Bi$_{\mathrm{Ge}}$ (next to 1 Ge and 3 Si) in triclinic GeSi$_{2}$ in P-1 (1 out of 8) was studied in mBJ, where its calculated largest spacing between adjacent energy levels near the Fermi level equals 0.566 eV and its calculated gap between the highest occupied and lowest unoccupied levels equals 0.000 eV. Within MS2, neutral V$_{\mathrm{Si}}$ (site 1 of 2) in monoclinic GeSi$_{3}$O$_{8}$ in C2 (supercell size: 24 atoms) is found to have a calculated largest spacing between adjacent energy levels near the Fermi level of 2.466 eV and a calculated gap between the highest occupied and lowest unoccupied levels of 0.960 eV. The neutral Al vacancy (6-fold site) in ordered In₀.₅Ga₀.₅AlO₃ in Cm, #8 (30 atoms per supercell) was studied in HSE06, where its calculated largest spacing between adjacent energy levels near the Fermi level equals 2.185 eV, its calculated gap between the highest occupied and lowest unoccupied levels equals 1.361 eV, its net spin magnetization integrated over the cell equals 3 Bohr magnetons and its largest single-site spin moment (m$_{max}$) equals 0.689 Bohr magnetons. A 2D form of InGaTe$_{2}$ was studied in PBE+D4, where its calculated largest spacing between adjacent energy levels near the Fermi level equals 1.426 eV and its calculated gap between the highest occupied and lowest unoccupied levels equals 1.426 eV. Sb$_{\mathrm{Ge}}$ (site 3 of 6) in monoclinic Ge$_{6}$Si in C2/m (1 out of 36) was studied in r²SCAN, where its calculated largest spacing between adjacent energy levels near the Fermi level equals 0.395 eV and its calculated gap between the highest occupied and lowest unoccupied levels equals 0.000 eV. Within HSEsol, rhombohedral C$_{3}$Si$_{2}$ in R3m is found to have a calculated largest spacing between adjacent energy levels near the Fermi level of 1.048 eV and a calculated gap between the highest occupied and lowest unoccupied levels of 1.048 eV. As measured, undoped CaCl2 (Pnnm) has a band gap of 10.5 eV (single crystal, XPS and quantum yield). S$_{\mathrm{Cl}}$ in orthorhombic CaCl$_{2}$ in Pnnm (with 25% sulfur) was studied in LDA, where its calculated largest spacing between adjacent energy levels near the Fermi level equals 3.371 eV and its calculated gap between the highest occupied and lowest unoccupied levels equals 0.109 eV. In the lab, HfS2 (P-3m1) shows a band gap of 2.06 eV (an indirect gap, at 20 K, by optical transmittance and thermoreflectance, on a single crystal). Within r²SCAN+rVV10, N substituting for S in 1T-HfS2 in P-3m1 (under +3% of biaxial strain in the (0001) plane, 5.56% N) is found to have a calculated largest spacing between adjacent energy levels near the Fermi level of 1.399 eV and a calculated gap between the highest occupied and lowest unoccupied levels of 0.000 eV. Experimentally, Si (Fd-3m) has a band gap of 1.12 eV (diamond cubic, 300 K, absorptance spectroscopy with Tauc analysis). Within SCC-DFTB (tight binding), Si-I is found to have a calculated largest spacing between adjacent energy levels near the Fermi level of 1.273 eV and a calculated gap between the highest occupied and lowest unoccupied levels of 1.273 eV. A sheet of InGaSeTe was studied in r²SCAN+rVV10, where its calculated largest spacing between adjacent energy levels near the Fermi level equals 0.787 eV and its calculated gap between the highest occupied and lowest unoccupied levels equals 0.787 eV. Hf substituting for Y in YLuF6 in P2/m (1 in 4) was studied in PBE, where its calculated largest spacing between adjacent energy levels near the Fermi level equals 6.486 eV and its calculated gap between the highest occupied and lowest unoccupied levels equals 0.000 eV. A neutral As vacancy (next to 3 Al and 1 Ga) in GaAl2PAs2 in P3m1 (under +1.5% of biaxial strain in the (0001) plane (on the ordered crystal's own axes), 24-atom cell) was studied in HSE06 (remark: doubtful), where its calculated largest spacing between adjacent energy levels near the Fermi level equals 0.770 eV, its net spin magnetization integrated over the cell equals 0.500 Bohr magnetons and its largest single-site spin moment (m$_{max}$) equals 0.039 Bohr magnetons.